Computed values

## disilver selenide (Cmce, No. 64)
LDA results
volume per atom: 19 Å^3/atom
expt.: Ag2Se (P212121): volume 19.86 Å³/atom (290 K, diffraction)

## Co3Cu4Pt (P3m1, No. 156), under biaxial strain of +1.6% in the (0001) plane
MACE-MPA-0 (machine-learned potential) results
volume per atom: 13 Å^3/atom

## Pb4C3Ge (P-4m2, No. 115), pressure: 2 GPa
PBE results
volume per atom: 22 Å^3/atom

## YScAl4N6 (Cm, No. 8), under biaxial strain of -0.75% in the (001) plane
PBE results
volume per atom: 10 Å^3/atom

## MgZn3O4 (P3m1, No. 156), under biaxial strain of -2.4% in the (11-20) plane
optB88-vdW results
volume per atom: 12 Å^3/atom

## Pb3Si2C3 (Amm2, No. 38)
PBE results
volume per atom: 21 Å^3/atom

## LaSbN2I2 (Pmm2, No. 25), pressure: 4 GPa
LDA results
volume per atom: 24 Å^3/atom

## cubic titanium(IV) oxide (Fm-3m, No. 225)
PET-OMat-S (machine-learned potential) results
volume per atom: 9 Å^3/atom
expt.: TiO2 (P42/mnm): volume 10.39 Å³/atom (300 K, diffraction)